r²SCAN+rVV10 predicts that germanium selenide [No. 87] has a theoretical Eg^dir of 1.33 eV. Experimentally, GeSe (Pnma) has a smallest direct gap of 1.15 eV (single crystal, room-temperature absorption).
r²SCAN gives K3YPu2O9 [No. 164] a formation energy from the elements of -2.7 eV/atom.
r²SCAN+U predicts that LaMo2O6 [No. 4] has a dE_g/dP of -9.5 meV/GPa, a theoretical volume deformation potential of the band gap aV of 1.18 eV, a theoretical derivative of the smallest direct gap with respect to ln V of 0.89 eV, a logarithmic volume derivative of the magnetic moment of 0.22 and a bulk modulus under hydrostatic loading of 124 GPa.
r²SCAN predicts that Zr6ZnSn2 [No. 189] has a mean Bader atomic volume of zirconium of 19.0 Å3, a mean Bader atomic volume of zinc of 23.2 Å3 and a mean Bader atomic volume of tin of 31.2 Å3.
r²SCAN shifted to the HSE06 gap gives V2WO8 [No. 8] a refractive index n for 589 nm light polarised at 12° to the c axis of 2.32, an index of refraction along b at a wavelength of 589 nm of 2.38 and a refractive index for 589 nm light polarised at an angle of 12° to the a-axis of 2.49.
r²SCAN predicts that CaRh4P3 [No. 123] (remark: metallic, and in good metals electrons carry most of the heat) has an electronic thermal conductivity from the Wiedemann–Franz law at 300 K of 35 W m⁻¹ K⁻¹, a bulk/shear modulus ratio of 1.91, a longitudinal wave speed cL of 6.13 km s⁻¹, a shear sound velocity of 3.40 km s⁻¹, an average elastic wave velocity vm of 3.79 km s⁻¹, a θD of 458 K and a minimum lattice thermal conductivity of 1.2 W m⁻¹ K⁻¹.
r²SCAN gives HfTi4Al [Cmmm] a hafnium 5d density of states at the Fermi energy per eV per hafnium atom of 1.07, a titanium 3d density of states at the Fermi energy per eV per titanium atom of 1.31 and an aluminum 3p density of states at the Fermi energy per eV per aluminum atom of 0.20.
r²SCAN+U gives NiSn2F6 [No. 15] a n(F 2p) per atom summed over filled states of 5.6 and a centre of gravity of the occupied F 2p states with respect to the top of the valence band of -4.04 eV.
r²SCAN predicts that Sr2Ir4GaSi3 [No. 115] has a theoretical Eg^SOC of 0.00 eV.
r²SCAN predicts that CaNb4Se8 [No. 12] has a mean Bader atomic volume of calcium of 14.5 Å3, a mean Bader atomic volume of niobium of 14.0 Å3 and a mean Bader atomic volume of selenium of 30.9 Å3.
r²SCAN+rVV10 gives SrSnSb [No. 129] an occupied Sb 5p band centre relative to EF of -1.75 eV.
r²SCAN predicts that Ca2BiSnO6 [No. 146] has a stiffness coefficient c11 of 236 GPa, a stiffness coefficient c12 of 115 GPa, a stiffness coefficient c13 of 90.4 GPa, a stiffness coefficient c33 of 161 GPa, a stiffness coefficient c44 of 64.9 GPa and a stiffness coefficient c14 of -1.6 GPa.